At the r²SCAN+D3(BJ) level, In2MgS4 (P6_3mc, No. 186) (-1% uniaxial strain along [1-100]) shows a volume of 23.3 Å³ per atom. Measurements on unstrained In2MgS4 (Fd-3m) find a volume of 21.80 Å³/atom (diffraction). According to HSE06 hybrid DFT, CdCoF5 (Immm, No. 71) (spins ferromagnetic) has a volume of 14.4 Å³ per atom. At the DFT (PBEsol) level, Pb2Se4SnZn (Pm, No. 6) shows a volume of 31.2 Å³ per atom. According to r²SCAN+rVV10, CaNb2In4 (I4/mmm) has a volume of 22.0 Å³ per atom. According to vdW-DF-C09, GePtS2Te2 (P-3m1, No. 164) has a volume of 21.7 Å³ per atom. According to HSE06+D3(BJ), C5H5BrNO4Re (P-1, No. 2) (at 3 GPa) has a volume of 10.7 Å³ per atom. As measured, C5H5BrNO4Re (P-1) at ambient pressure has a volume of 12.58 Å³/atom (293 K, diffraction). At the MACE-MPA-0 (machine-learned potential) level, chalcopyrite Sb2SnZn shows a volume of 32.2 Å³ per atom. At the r2SCAN meta-GGA level, Ag3GeS4 (Pmn2_1, No. 31) shows a volume of 22.3 Å³ per atom. According to r2SCAN meta-GGA, Al2IrMg4Pt (P-6m2, No. 187) (at 2 GPa) has a volume of 17.2 Å³ per atom. According to DFT-LDA, Fe5Ge (P-3m1) has a volume of 10.7 Å³ per atom. At the DFT (PBEsol) level, AuNiZr2 (Pmc2_1, No. 26) shows a volume of 18.1 Å³ per atom. According to HSE06+D3, HgI (I4/mmm, No. 139) (at 1 GPa) has a volume of 34.5 Å³ per atom. When HgI (I4/mmm) at ambient pressure is measured, the volume is 35.39 Å³/atom (diffraction). According to r2SCAN meta-GGA, AlLuO3 (R-3c, No. 167) has a volume of 12.8 Å³ per atom. According to MS2, Al3As2B3P4 (P3m1, No. 156) has a volume of 16.6 Å³ per atom. According to MS2, BaAu2Al2 (C2/m) (at 0.5 GPa) has a volume of 22.8 Å³ per atom. At the r2SCAN meta-GGA level, NiO3Sr (P6_3mc, No. 186) (-2.25% biaxial strain in the (11-20) plane) shows a volume of 11.6 Å³ per atom. At the HSE06 hybrid DFT level, Mg2O3Te2Zn3 (P1, No. 1) shows a volume of 17.4 Å³ per atom. According to HSE06 hybrid DFT, L21-AlNi2Ti has a volume of 12.5 Å³ per atom. According to GFN1-xTB (tight binding), ordered InP0.25As0.75 (Amm2, No. 38) has a volume of 27.7 Å³ per atom. According to HSE06 hybrid DFT, As2Cr3O8 (P-1, No. 2) (remark: not the ground state) has a volume of 13.2 Å³ per atom. At the PET-OMat-S (machine-learned potential) level, Hg2PbSe5Zn2 (R3m, No. 160) shows a volume of 29.3 Å³ per atom. According to r2SCAN meta-GGA, RuSc6Se2 (P-62m, No. 189) has a volume of 20.1 Å³ per atom. According to AM05, ordered ZrTe0.5Se0.5 (P-6m2, No. 187) has a volume of 21.1 Å³ per atom. According to DFT (PBEsol), Fe9Se8 (Fm-3m, No. 225) (remark: doubtful) has a volume of 16.3 Å³ per atom.